DFT results

Hf2ZrVMn2Si4 [Cm] (+1.6% uniaxial strain along [010]) was studied in PET-OMAD-S (machine-learned potential), where its E(ε) − E(0) equals 1.950 meV atom⁻¹ and its tension-positive uniaxial stress equals 2.713 GPa.
Within MS1, lutetium sesquisulfide [R-3m, rhombohedral] (biaxially strained by +2% in the (0001) plane, cell otherwise fixed) is found to have an electron effective mass of 0.66 m_0.
Within MS2, lithium ozonide [Imm2, orthorhombic] is found to have a near-Fermi-level density of states (DOS, window half-width ≈ 0.2 eV) of 0.191 states/eV per atom and a ⟨v$_{F}$⟩ of 3.488 10⁵ m/s.
Within PBEsol, RbUO3Cl [P21/m] (+3% uniaxial strain along [100]) (remark: without LO-TO splitting) is found to have a highest phonon wavenumber at q = 0 (without LO–TO splitting) of 815 cm^-1.
Within LDA, MgAl2O4 [R3m] (-2.4% uniaxial strain along [11-20]) is found to have a calculated electronic band gap of 4.63 eV.
ordered Hf$_{0.8}$Zr$_{0.2}$S$_{2}$ [C2/m, monoclinic] (shear strain of +3% between the [010] and [001] directions) was studied in LDA (remark: doubtful), where its electron effective mass equals 0.53 m_0.
Au$_{5}$Al$_{3}$ [Cmmm, orthorhombic] was studied in HSE06, where its near-Fermi-level density of states (DOS, window half-width ≈ 0.2 eV) equals 0.196 states/eV per atom.
β-tridymite silicon(IV) oxide was studied in Vashishta (force field), where its volume per atom equals 17.1 Å³ per atom. Measurements on it find a volume of 15.23 Å³/atom (diffraction).
Within LDA, In$_{4}$SbSe$_{3}$ [I4/mmm, tetragonal] is found to have a near-Fermi-level density of states (DOS, window half-width ≈ 0.2 eV) of 0.370 states/eV per atom.
Fe6SnSi [P4/mmm] (+2.4% uniaxial strain along [110]) was studied in PBEsol, where its average strain perpendicular to the loading direction equals -1.059 %.
Within HSEsol, KGaBr6 [P1] is found to have a calculated electronic band gap of 3.34 eV.
cubic SrTiO3 [Pm-3m] (+3% shear strain between [001] and [110]) was studied in PBEsol, where its direction-averaged hole mass m$_{h}$ (harmonic mean) equals 1.114 m_0, its median optical excitation energy equals 5.460 eV, its E(ε) − E(0) equals 3.797 meV atom⁻¹ and its shear stress σ$_{s}$ equals 3.422 GPa.
Ni$_{2}$Mo$_{2}$Si$_{3}$Ge [P4mm, tetragonal] was studied in r2SCAN, where its volume per atom equals 12.9 Å³ per atom.
Within OFR2, Bi$_{2}$GeN [P6$_{3}$/mmc, hexagonal] (in the Sc$_{2}$GeN lattice) is found to have a near-Fermi-level density of states (DOS, window half-width ≈ 0.2 eV) of 0.409 states/eV per atom.
Ni3Rh3Al2 [Pmmm] was studied in HSE06 (remark: doubtful; without LO-TO splitting), where its highest phonon wavenumber at q = 0 (without LO–TO splitting) equals 328 cm^-1.
baddeleyite-type titanium(IV) oxide (+1% uniaxial strain parallel to [010]) was studied in HSE06, where its calculated electronic band gap equals 3.83 eV. Experiment gives unstrained TiO2 (anatase, I41/amd) a band gap of 3.29 eV.